* orthorhombic ordered Mg<sub>0.5</sub>Cd<sub>0.5</sub>Se [Pmmn, No. 59]: DFT-PBEsol formation energy -0.85 eV per atom
* TaPd2 [Immm], -2.25% uniaxial strain along [001], other dimensions held: PET-OMat-S (machine-learned potential) lowest optical phonon at the zone centre (negative if imaginary) 116.3 cm⁻¹
* orthorhombic SiO<sub>2</sub> [Pna2<sub>1</sub>, No. 33]: DFT-PBEsol lowest optical phonon at the zone centre (negative if imaginary) 95.00 cm⁻¹, mean lattice thermal conductivity at 300 K 5.948 W/(m K), mean lattice thermal conductivity at 300 K with a single isotope of each element 5.957 W/(m K) [measured: SiO2 (amorphous, fused quartz glass): thermal conductivity = 1.4 W/(m K)]
* Mg3Y3PtSi2 [P-62m]: DFT-r2SCAN formation energy -0.85 eV per atom
* monoclinic YLaKRbO<sub>4</sub> [P2/m, No. 10]: DFT-PBEsol hole mass (harmonic mean over directions) 1.166 m_e, shear modulus (Hill average) 43.97 GPa, Young's modulus (Hill average) 111.2 GPa, highest zone-centre vibration of the computed cell 477.0 cm⁻¹, energy of mixing from K2LaYO4 and Rb2LaYO4 in the P2/m structure 0.140 meV/atom, Poisson's ratio (Hill average) 0.264
* tetragonal Al<sub>4</sub>GaP<sub>2</sub>As<sub>3</sub> [I-4m2, No. 119], -0.75% [110] uniaxial strain: DFT-PBEsol energy relative to the unstrained cell 0.295 meV/atom, uniaxial stress, positive in tension -0.574 GPa
* GeP2 [Pa-3]: vdW-DF3-opt2 (remark: without LO-TO splitting) highest zone-center phonon frequency 458 cm⁻¹
* tetragonal ZnPbMg<sub>2</sub>Se<sub>4</sub> [I-42m, No. 121], keeping the Mg<sub>2</sub>HgZnSe<sub>4</sub> lattice: DFT-HSE06 lowest optical phonon at the zone centre (negative if imaginary) 30.82 cm⁻¹
* orthorhombic Ta<sub>2</sub>TiSb [Ama2, No. 40]: DFT (LDA) (remark: doubtful: it includes the strain energy of another functional's geometry) formation energy -0.23 eV per atom
* tetragonal BiAlSr<sub>2</sub>O<sub>6</sub> [I4/m, No. 87]: DFT-PBEsol (remark: doubtful) mean electronic relative permittivity 5.096, long-wavelength refractive index (mean over directions) 2.257
* monoclinic Zn<sub>2</sub>CdSeTe<sub>2</sub> [P2, No. 3], +1.2% [010] uniaxial strain: DFT-PBEsol (remark: without LO-TO splitting) highest zone-center phonon frequency 200 cm⁻¹
* rutile-type IrO<sub>2</sub>: DFT (LDA) volume 10.4 Å³ per atom [measured: volume = 10.68 Å³/atom (diffraction)]